Computed values

We ran r2SCAN on In3Al2P5 in I-4m2 and found that its isotropic aggregate V_S is 3.219 km/s and its Debye temperature (elastic) is 372.8 K. We ran evGW@r²SCAN on ilmenite-type SnZnO3 and found that its calculated min. direct gap is 4.181 eV. Measurements on it find a band gap of 3.7 eV (powder, optical absorption). We ran PBEsol on monoclinic AlGaSSe2 in Cc, monoclinic and found that its V/N is 24 Å3/atom. We ran PET-OMat-S (machine-learned potential) on trigonal Nb2Ta3VC3 in P3m1, trigonal and found that its bulk modulus B_0 is 224 GPa. We ran HSE06 on tetragonal Cu4Rh in I4/mmm, tetragonal (remark: doubtful: it includes the strain energy of another functional's geometry) and found that its ΔH_f is 0.1 eV per atom. When wurtz-stannite CdAg2SiS4 (-2.4% biaxial strain in the (010) plane) is calculated with HSE06, the calculated band gap is 2.2 eV. As measured, unstrained CdAg2SiS4 (Pmn21) has a band gap of 2.56 eV (powder, diffuse reflectance). We ran TPSS on orthorhombic LuYCsF7 in Amm2, orthorhombic (remark: doubtful: it includes the strain energy of another functional's geometry) and found that its ΔH_f is -3.9 eV per atom. When orthorhombic PbMn5 in Cmmm, orthorhombic is calculated with PBEsol, the polycrystalline longitudinal sound velocity is 5.408 km/s, the isotropic aggregate V_S is 2.992 km/s and the Debye temperature (elastic) is 425.3 K. When Mg2CuGaTe4 in I-42m is calculated with r2SCAN, the bulk modulus B_0 is 45 GPa. We ran PBEsol+DMFT on rhombohedral CrSrF6 in R-3, rhombohedral and found that its largest lasting magnetic moment of any d shell in the paramagnetic regime is 1.969 Bohr magnetons and its largest instantaneous d-electron local moment is 2.206 Bohr magnetons. When trigonal SnBa2Te3 in P-3m1, trigonal is calculated with PBEsol, the elastic stiffness c13 is 29.56 GPa, the elastic stiffness c33 is 53.11 GPa, the elastic stiffness c44 is 31.34 GPa, the polycrystalline Poisson's ratio ν (Hill average) is 0.277, the polycrystalline longitudinal sound velocity is 3.298 km/s and the isotropic aggregate V_S is 1.833 km/s. When Mg5Ni in P4/mmm is calculated with PBEsol, the minimum optical phonon frequency ω_min at the Γ point (imaginary modes negative) is 92.84 1/cm.